Computed values

PET-OMat-S (machine-learned potential) predicts that HfTiC (space group Fmmm) has an atomic volume of 13.3 A^3/atom.
r²SCAN gives orthorhombic CdBe3S3Se (space group Pmm2, orthorhombic) (under uniaxial strain of +3% in the [100] direction) an E_strained − E_unstrained of 5.674 meV/atom and a uniaxial normal stress (compression negative) of 3.393 GPa.
GW (G0W0 from r²SCAN) gives tetragonal CaCu2SiS4 (space group I-42m, tetragonal) (under uniaxial strain of +0.8% in the [100] direction) a calculated direct gap Eg,dir of 2.815 eV.
r²SCAN predicts that CsKBrI (space group R3m) (+2% uniaxial strain along [0001]) has a unit-cell edge length a of 5.017 Å, a cell parameter along the c axis of 25.75 Å, a calculated density of 3.363 g/cm³, an average nearest-neighbor distance of 3.504 Å, a minimum first-shell coordination distance d_min of Br of 3.407 Å and a distance from Br to its farthest first-shell neighbor of 3.648 Å.
GGA-PBEsol gives cubic intermetallic TaVMoIr (space group F-43m, cubic) an average DOS within approximately ±0.2 eV of the Fermi level of 0.929 states/eV per atom, an average electron speed at the Fermi level of 3.027 10⁵ m/s, a G_VRH of 112.3 GPa, a polycrystalline Young's modulus (Hill) of 296.1 GPa, a c11 of 431.9 GPa and a c12 of 190.9 GPa.
Experimentally, TaPt3 (Pmmn) has a volume of 15.39 Å³/atom (diffraction). PET-MAD-S 1.6 (machine-learned potential) predicts that TiAl3-type TaPt3 has an atomic volume of 15.6 A^3/atom.
TASK predicts that tetragonal indium orthoarsenate (space group I-4, tetragonal) has a calculated energy gap of 4.79 eV.
HISS gives trigonal B6P2AsSb3 (space group P3m1, trigonal) (-2.4% (10-10) biaxial strain) an atomic volume of 14.2 A^3/atom.
MACE-MPA-0 (machine-learned potential) gives cubic intermetallic ZrCu5 (space group F-43m, cubic) an E_f of -0.13 eV per atom.
r²SCAN+D3(BJ)-ATM+SOC predicts that rhombohedral In3Al2P2As3 (space group R3m, rhombohedral) (in the In3Ga2P2As3 lattice) has a calculated direct gap Eg,dir of 1.053 eV.
MACE-MPA-0 (machine-learned potential) predicts that tetragonal ErGeS (space group P4/nmm, tetragonal) has a c44 of 44.21 GPa, a Poisson's ratio from the Hill-averaged bulk and shear moduli of 0.257, a longitudinal wave velocity of the polycrystalline aggregate of 4.493 km/s, a vt (polycrystal) of 2.570 km/s and an elastic Debye temperature θD of 309.6 K.
MACE-MPA-0 (machine-learned potential) predicts that rhombohedral Na2HfTeO6 (space group R-3, rhombohedral) has a frequency of the lowest Γ-point optical mode (negative values denote imaginary frequencies) of 65.31 cm-1.
r²SCAN gives rhombohedral titanium nitride Ti3N (space group R-3c, rhombohedral) (remark: without LO-TO splitting) a maximum zone-center phonon frequency (no LO-TO splitting) of 583 cm-1.
GGA-PBEsol predicts that orthorhombic calcium silver copper silicide CaAgCuSi2 (space group F222, orthorhombic) has an average DOS within approximately ±0.4 eV of the Fermi level of 0.317 states/eV per atom.
PET-MAD-S 1.6 (machine-learned potential) gives tetragonal intermetallic BaSr5Mg2Ag4 (space group I4/mmm, tetragonal) an atomic volume of 32.4 A^3/atom.
r²SCAN+D4 gives PSF3 (space group Pmn21) a static relative permittivity of 2.6.
HSE predicts that TaNb (space group P21/m) has a calculated energy gap of 0.00 eV.
PET-MAD-S 1.6 (machine-learned potential) gives hexagonal zinc telluride (space group P6_422, hexagonal) (+2.25% axial strain along [0001] at fixed cross-section) an E_strained − E_unstrained of 3.872 meV/atom and a uniaxial normal stress (compression negative) of 2.131 GPa.
GGA-PBEsol gives CdInAlSe3Te (space group P1) (+1.2% uniaxial strain along [100]) an atomic volume of 28.2 A^3/atom.
r²SCAN gives trigonal indium aluminum arsenide In3AlAs4 (space group P3m1, trigonal) (+1.5% (0001) biaxial strain) an E_strained − E_unstrained of 4.932 meV/atom and an average in-plane normal stress (+ tensile, − compressive) of 1.903 GPa.
r²SCAN predicts that MgZnTe2 (space group Pmc21) (-1.2% biaxial strain in the (100) plane) has a unit-cell edge length a of 4.475 Å, a b-axis length of 7.634 Å, a cell parameter along the c axis of 7.206 Å, a calculated density of 4.653 g/cm³, an average nearest-neighbor distance of 2.678 Å and a minimum first-shell coordination distance d_min of Mg of 2.768 Å.
r²SCAN predicts that orthorhombic aluminum tungsten nitride AlWN3 (space group Ama2, orthorhombic) has an atomic volume of 13.4 A^3/atom.
HSE12s predicts that hexagonal intermetallic AuZn (space group P-6m2, hexagonal) has an average DOS within approximately ±0.2 eV of the Fermi level of 0.336 states/eV per atom.
PBEsol+DMFT predicts that tetragonal iron aluminum gallium germanide Fe4Al3GaGe4 (space group I4mm, tetragonal) has a maximum dynamically screened moment of a d shell in the paramagnetic state of 0.260 Bohr magnetons, a largest instantaneous d-shell magnetic moment of 1.669 Bohr magnetons and a quasi-particle mass in units of the bare band mass of 1.344.
PET-OMat-S (machine-learned potential) gives tetragonal intermetallic AuFe2Zn (space group P4/mmm, tetragonal) a frequency of the lowest Γ-point optical mode (negative values denote imaginary frequencies) of 106.7 cm-1.
DFT-LDA gives ZrTiGe2O8 (space group Immm) an atomic volume of 10.3 A^3/atom.
GGA-PBEsol gives rhombohedral Al5Bi2As2Sb (space group R3m, rhombohedral) (remark: without LO-TO splitting) a maximum zone-center phonon frequency (no LO-TO splitting) of 344 cm-1.
GGA-PBEsol predicts that orthorhombic zirconium titanium silicide Zr2TiSi6 (space group C222, orthorhombic) has an intrinsic resistivity at 300 K of 20.6 uOhm cm.
GGA-PBEsol gives monoclinic lutetium tantalum niobium oxide Lu2TaNbO8 (space group P2, monoclinic) an average high-frequency dielectric constant of 4.973 and a directionally averaged long-wavelength refractive index of 2.230.
WC predicts that hexagonal intermetallic MoRh (space group P-6m2, hexagonal) (in the RuRh lattice) has an average DOS within approximately ±0.2 eV of the Fermi level of 0.862 states/eV per atom and an average electron speed at the Fermi level of 5.170 10⁵ m/s.
HSE gives tetragonal Sc4Zr2In2ON (space group I4/mmm, tetragonal) a longitudinal wave velocity of the polycrystalline aggregate of 5.911 km/s, a vt (polycrystal) of 3.284 km/s and an elastic Debye temperature θD of 418.1 K.
N12 predicts that orthorhombic intermetallic Ba2PtAu (space group Amm2, orthorhombic) (at 6 GPa) has an atomic volume of 27.5 A^3/atom.